| compound | symmetry | case | functional | remark | result |
|---|---|---|---|---|---|
| tetragonal BeCdGe2P4 | I-42m | - | HSE06 | - | calculated band gap E_g 0.96 eV |
| Na2GaBO4 | I-4 | - | r2SCAN | - | net spin moment 0.00 μB/atom |
| orthorhombic KBaVO4 | Pnma | - | r2SCAN+rVV10 | - | mass per unit volume 4.15 g/cm3; formation energy with respect to competing phases -28 meV atom⁻¹; atomisation energy per atom 5.69 eV per atom |
| tetragonal ordered Ga0.75Al0.25P | I-42m | neutral Al vacancy defect (Vac_{Al}) | r2SCAN | - | change in net spin moment caused by a single vacancy 3 μB |
| rhombohedral Gd3YO6 | R-3 | - | PBEsol ΔSCF, scaled to measurement | - | estimated E_abs (Ce³⁺, lowest 4f→5d) 3.26 eV |
| Fe5Ge2 | R-3m | - | r2SCAN | - | net spin moment 1.80 μB/atom |
| GdCu9In2 | P4/mbm | - | r2SCAN | - | net spin moment 0.62 μB/atom |
| cubic SrMg16Al12(310) surface | I-43m | - | r2SCAN | - | work function 3.58 eV |
| CsBiMgSe3 | P21/m | - | r2SCANh | - | cell volume per atom 34.9 A^3/atom |
| trigonal ScHf2N3 | P-3m1 | - | r2SCAN | - | mass per unit volume 10.68 g/cm3; atomisation energy per atom 7.22 eV per atom; density of states at the Fermi level 0.242 per eV per atom |
| Hf2Zr8NiSb5 | I422 | - | r2SCAN | - | mass per unit volume 8.53 g/cm3; formation energy with respect to competing phases 35 meV atom⁻¹; atomisation energy per atom 5.43 eV per atom; density of states at the Fermi level 0.60 per eV per atom |
| orthorhombic NiSi | Pnma | interstitial S atom (S_{i}) | r2SCAN | with the framework broken | E_b of one added S atom -3.21 eV |
| monoclinic Ag24NiP23S24 | Cm | - | r2SCAN | - | net spin moment 0.00 μB/atom |
| hexagonal ordered Hf0.5Zr0.5(10-13) surface | P-6m2 | - | r2SCAN | - | surface formation energy 1.99 J/m² |
| rock-salt EuTe | Fm-3m | - | r2SCAN+rVV10 | - | net spin moment 3.50 μB/atom |
| cubic La3Ga | Pm-3m | - | r2SCAN | - | cell volume per atom 30.0 A^3/atom |
| cubic Cu3WO6 | Pa-3 | - | r2SCAN | - | net spin moment 0.00 μB/atom |
| orthorhombic CaV4O6 | Cmcm | - | HSE06 | - | calculated smallest valence-to-conduction band separation at the same k-point 0.59 eV |
| monoclinic HgGa4As4S | Cm | - | r2SCAN | - | E_form -0.42 eV per atom |
| NdGaO3 | Pnma | - | r2SCAN | - | self-trapped hole level depth 1.36 eV; self-trapping energy of the hole polaron 0.375 eV |
| tetragonal K3Ta2O7 | I4/mmm | - | r2SCAN | - | cell volume per atom 14.5 A^3/atom |
| rhombohedral NaSr3NbO6 | R-3c | - | r2SCAN | - | E_form -2.98 eV per atom |
| rhombohedral PdSe(0001) surface | R-3m | - | the study of adsorption in BEEF-vdW (on RPBE's structures) | - | BEEF-vdW error estimate for E_ads(O) 0.10 eV; standard deviation σ_BEEF of the binding energy of adsorbed OOH 0.33 eV; standard deviation of E_ads(O) − E_ads(OOH) over the BEEF-vdW ensemble 0.25 eV |
| monoclinic ordered Mg0.9375Cd0.0625Te0.5S0.5(011) surface | C2 | - | r2SCAN | - | surface formation energy 0.48 J/m² |